crystal, symmetry, case, theory, mean atomic volume [Å3/atom], experiment
SrCo2O3, Cmmm, -, GGA-PBE, 13, -
Bi1 S1 Sb1 Te2, "R3m, rhombohedral", -, LDA, 29, -
Au1 Ir1 La2 Si2, "Imm2, orthorhombic", uniaxial [100] strain of +3%, GGA-PBEsol, 22, -
Br2 Cd1 P2 Y2, "R3m, rhombohedral", -, GGA-PBE, 30, -
Cr5 Te8, "P-3m1, trigonal", external pressure of 2 GPa, MACE-MPA-0 (machine-learned potential), 25, -
rutile VO2, -, alternating spin-up and spin-down (101) planes, GGA-PBE, 10, VO2 (P42/mnm): volume 9.77 Å³/atom (diffraction)
Ta1 W1, "Cmmm, orthorhombic", -, GGA-PBE, 17, -
K1 La1 O3 Pd1, "C2/m, monoclinic", -, GGA-PBE, 17, "volume 15.97 Å³/atom (294 K, diffraction)"
F6 Gd1 K3, "P2_1/c, monoclinic", -, PBE+U, 20, -
InGa2P3, Cc, -, GFN1-xTB (tight binding), 23, -
Al1 N4 Sc2 Y1, "I-4m2, tetragonal", (001) plane strained biaxially by -1.5%, PET-OMat-S (machine-learned potential), 12, -
Hf1 O8 Ti1 Zr2, "Pmm2, orthorhombic", external pressure of 12 GPa, LDA, 10, -
Ru4SiGe3, Pm, at 6 GPa, SevenNet-l3i5 (machine-learned potential), 14, -
Ba3 O9 Ru2 Zr1, "P6_3/mmc, hexagonal", (0001) plane strained biaxially by -1.2%, PET-OMAD-S (machine-learned potential), 13, unstrained Ba3 O9 Ru2 Zr1 (P63/mmc): volume 13.76 Å³/atom (diffraction)
Ge1 N8 Si5, "Pm, monoclinic", -, PET-OMAD-S+D3(BJ) (machine-learned potential), 11, -
Pd5 Se1 Tl1, "P4/mmm, tetragonal", -, MACE-MPA-0 (machine-learned potential), 17, -
Br2 K1 Li1, "P4/mmm, tetragonal", -, PET-MAD-S 1.6 (machine-learned potential), 26, -
Pb2SbNbO6, Pmm2, -, GGA-PBE, 17, -
Tl2FBr, Amm2, at 8 GPa, GGA-PBEsol, 22, -
L12 ScAl3, Pm-3m, -, PET-OMAD-S (machine-learned potential), 17, -
Cd1 Cu1 O2, "P-4m2, tetragonal", -, PET-OMat-S (machine-learned potential), 12, -
Mo2AsP, P-6m2, -, MACE-MPA-0 (machine-learned potential), 15, -
Al1 Ga1 N2, "P3m1, trigonal", (11-20) plane strained biaxially by +1%, SevenNet-0 (machine-learned potential), 11, -
As3 Ga5 P2, "R3m, rhombohedral", -, GGA-PBEsol, 22, -
zincblende SiGe, "F-43m, cubic", uniaxial [111] strain of -1%, PET-OMAD-S (machine-learned potential), 21, -
W3SeO12, Pmmm, -, GGA-PBE, 13, -
tetragonal WSi2, I4/mmm, -, GGA-PBE, 14, volume 13.48 Å³/atom (diffraction)
Hg1 S1 Se1 Zn1, "Pmm2, orthorhombic", -, r²SCAN, 24, -
CoRu3Si4, Pm, -0.75% uniaxial strain along [100], GGA-PBE, 13, -
In2Ga2PAs3, R3m, -, r²SCAN, 25, -
rocksalt LaN, "Fm-3m, cubic", (001) plane strained biaxially by +2%, r²SCAN, 19, unstrained LaN (Fm-3m): volume 18.62 Å³/atom (diffraction)
Eu1 Ga4, "I4/mmm, tetragonal", (001) plane strained biaxially by +1.5%, PET-OMat-S (machine-learned potential), 21, unstrained Eu1 Ga4 (I4/mmm): volume 20.94 Å³/atom (diffraction)